| Crystal | Space group | Method | V/N [Å³/atom] | measured |
|---|---|---|---|---|
| SrLaScGeO6 | R3, no. 146 | r²SCAN | 12.1 | - |
| In2CrMo5S6 | Pm | r2SCAN+rVV10 | 19.7 | - |
| Pd3Ge | Pnma | r²SCAN | 15.2 | - |
| CdIn30TcSe40S8 | P1, no. 1 | r2SCAN+rVV10 | 25.0 | - |
| Ni2Cu2Zn3Ge | Pn-3m, no. 224 | HSE06 | 12.4 | - |
| TaFeAs | F-43m, no. 216 | r²SCAN | 15.1 | - |
| LiSbO2 | C2/c, no. 15 | r²SCAN | 16.1 | - |
| TlSbO3 | Fd-3m, no. 227 | r2SCAN+rVV10 | 14.8 | TlSbO3 (P6322): volume = 17.40 Å³/atom (diffraction) |